First-principles data

TaCoIrAl5 (P2), P2 order
functional: r2SCAN meta-GGA
volume: 14.4 Å³ per atom

Mn6O (P-31m)
functional: vdW-DF-cx
formation energy: -0.30 eV per atom

Sr4SbNBr2 (#11)
functional: HSE06 hybrid DFT
formation energy: -1.44 eV per atom

BaCa5O6 (C2/m), on the lattice of BaSr5O6
functional: DFT (PBEsol)
remark: doubtful
hole mass (harmonic mean over directions): 0.911 m_e

PuGe2 (P6/mmm)
functional: DFT (PBEsol)
remark: not the ground state
density: 10.66 g/cm³
mean distance to the nearest neighbour: 2.698 Å
lattice constant a: 4.306 Å
mean distance from the Ge site to its 3 nearest neighbours: 2.486 Å
experiment: PuGe2 (I41/amd): density = 10.6 g/cm³ (theoretical)

MgCd3Po4 (#215)
functional: BEEF-vdW
lowest optical phonon at the zone centre (negative if imaginary): 25.85 cm⁻¹

NbV2Si (#40)
functional: PET-MAD-S 1.6 (machine-learned potential)
volume: 14.0 Å³ per atom

C2H6Cd (#14), at 1 GPa
functional: rVV10
volume: 9.5 Å³ per atom
experiment: C2H6Cd (P21/c) at ambient pressure: volume = 11.16 Å³/atom (150 K, diffraction)

In3Al3Sb4As2 (P3m1)
functional: r2SCAN meta-GGA
density: 4.901 g/cm³
mean distance to the nearest neighbour: 2.623 Å
lattice constant a: 4.392 Å
lattice constant c: 21.54 Å
mean distance from the Sb site to its 4 nearest neighbours: 2.739 Å

ScCr4C4 (#87), at 2 GPa
functional: MS2
theoretical band gap: 0.00 eV

MgAg2TiSe4 (#82)
functional: DFT (PBEsol)
lowest optical phonon at the zone centre (negative if imaginary): 22.76 cm⁻¹

BaRhIrSi2 (I-4m2)
functional: DFT-LDA
volume: 19.1 Å³ per atom

Ag2AuIn (#123), on the lattice of Ni2AuIn
functional: DFT (PBEsol)
elastic Debye temperature: 254.6 K

Mg2CdS2Te (#36)
functional: r2SCANh
theoretical smallest direct gap: 3.320 eV

C2P4O4Se3 (#15)
functional: r2SCAN+D4
volume: 19.6 Å³ per atom

MnFeHfSi2 (I-4m2)
functional: DFT (PBEsol)
shear modulus (Hill average): 85.63 GPa
Young's modulus (Hill average): 223.4 GPa
elastic constant C11: 280.9 GPa
elastic constant C12: 155.3 GPa
elastic constant C13: 138.0 GPa
elastic constant C33: 291.5 GPa

PbS (Amm2), +1.5% biaxial strain in the (001) plane, other dimensions held
functional: HSE06 hybrid DFT
mean distance to the nearest neighbour: 2.742 Å
shortest distance from Pb to its first shell of neighbours: 2.737 Å
longest distance from Pb to its first shell of neighbours: 3.273 Å

LaCdPS (R-3m)
functional: r2SCAN meta-GGA
shear modulus (Hill average): 26.55 GPa
Young's modulus (Hill average): 69.93 GPa
elastic constant C11: 101.9 GPa
elastic constant C12: 53.77 GPa
elastic constant C13: 43.11 GPa

CoCuAgAl3 (I4/mmm)
functional: DFT (PBEsol)
bulk modulus: 139 GPa

Hg2Mg3SSe4 (R3m)
functional: DFT (PBEsol)
formation energy: -0.81 eV per atom

In4PAs2Sb (I-4)
functional: PET-OMAD-S (machine-learned potential)
remark: without LO-TO splitting
highest zone-center phonon: 293 cm⁻¹

M'-yttrium tantalate (#13), +1.2% shear strain between [010] and [001]
functional: optB88-vdW
electron effective mass: 1.71 electron masses

VIrGe (#111)
functional: BLYP
density of states within about 0.4 eV of the Fermi level: 0.449 states/eV per atom

K2FeSe2 (#72)
functional: HISS
remark: doubtful: it relaxed to a cell whose proportions differ from the given one's by over 8%
theoretical band gap: 2.13 eV

SnGeSeTe (#160), +2% biaxial strain in the (10-10) plane
functional: r2SCAN meta-GGA
energy relative to the unstrained cell: 3.369 meV/atom
mean in-plane stress, positive in tension: 0.971 GPa

C12H32N2O9 (#5)
functional: HSE06+D3(BJ)
volume: 8.0 Å³ per atom
experiment: volume = 8.25 Å³/atom (120 K, diffraction)

Ni3Al5 (#65)
functional: BEEF-vdW
remark: doubtful: it includes the strain energy of another functional's geometry
formation energy: -0.43 eV per atom

C2Cl16Si6 (#2), at 1.5 GPa
functional: HSE06+D3
longest distance from Si to its first shell of neighbours: 2.022 Å
change in volume: -12.26 %

Rb3ErV2O8 (P-3m1), +2.4% biaxial strain in the (11-20) plane, other dimensions held
functional: DFT (PBEsol)
remark: not the ground state
largest spin moment on one atom: 2.877 μB
energy relative to the unstrained cell: 5.575 meV/atom
mean in-plane stress, positive in tension: 2.275 GPa

SnPbSeTe (P4/nmm)
functional: r2SCAN+rVV10
remark: doubtful: it includes the strain energy of another functional's geometry
formation energy: -0.47 eV per atom

Mo2W7 (#164)
functional: r2SCAN meta-GGA
density: 17.14 g/cm³
mean distance to the nearest neighbour: 2.738 Å
lattice constant a: 4.487 Å
lattice constant c: 8.216 Å
mean distance from the Mo site to its 8 nearest neighbours: 2.744 Å

LaNd2SnO (#123), -2% biaxial strain in the (001) plane
functional: PBEsol+SOC
remark: doubtful: the cells may be in different spin or electronic states, so their differences needn't come from the stated change
density of states within about 0.2 eV of the Fermi level: 2.464 states/eV per atom
largest spin moment on one atom: 3.209 μB
largest orbital moment on one atom, in size: 1.930 μB